Simulation summary

Formula	Symmetry	Case	Method	Remark	Result	experiment
Ba5ZnCd5	Amm2	+2% biaxial strain in the (001) plane	DFT-HSE06	-	mean density of states in a window of roughly ±0.4 eV centred on E<sub>F</sub> 0.793 states/eV per atom; elastic strain energy 3.075 meV per atom; average in-plane normal stress (+ tensile, − compressive) 0.655 GPa	-
TiZrGeSi<sub>3</sub>	#5	under uniaxial strain of +3.6% in the [001] direction	DFT (LDA)	-	mean density of states in a window of roughly ±0.2 eV centred on E<sub>F</sub> 0.364 states/eV per atom; elastic strain energy 17.13 meV per atom; σ (uniaxial, tension positive) 9.768 GPa	-
gold(III) chloride (AuCl<sub>3</sub>)	#14	-	rev-vdW-DF2	-	volume per atom 26 A^3/atom	volume 26.81 Å³/atom (diffraction)
C6H8N8O8	C2/m	at 3 GPa	HSE06+D3(BJ)	-	theoretical electronic band gap 1.6 eV	-
AlKTe<sub>2</sub>	#84	biaxially strained by +3% in the (001) plane, cell otherwise fixed	mBJ	-	theoretical minimum direct band gap 3.305 eV	-
In2Te	Fmm2	-	DFT-r2SCAN	-	a-axis length 4.526 Å; mass per unit volume 6.029 g/cm3; mean nearest-neighbour (NN) spacing 3.090 Å; d<sub>min</sub>(In–first shell) 3.090 Å	In2Te (phase not stated): density 6.47 g/cm³
MnNiGa2	P4/mmm	on the lattice of MnPdGa2	WC	-	theoretical electronic band gap 0.0 eV	-
SnAu<sub>3</sub>	#139	-	MACE-MPA-0 (machine-learned potential)	-	volume per atom 20 A^3/atom	-
BiSnAg	#129	-	r2SCAN+SOC	doubtful: it includes the strain energy of another functional's geometry	energy per atom referenced to the F-43m atomic arrangement -6.104 meV per atom	-
Hf5Mn4Cu	P4/mmm	-	DFT-PBEsol	-	net magnetization 0.2 Bohr magnetons per atom	-
CuCs<sub>2</sub>BrCl<sub>6</sub>	#139	[001], [100] shear strain component = +1.5%	HLE17	-	theoretical minimum direct band gap 0.708 eV	-
rock-salt gallium arsenide	#225	using the GaP cell parameters	DFT-PBEsol	-	theoretical electronic band gap 0.0 eV	GaAs (phase not stated): band gap 1.43 eV (low-temperature grown)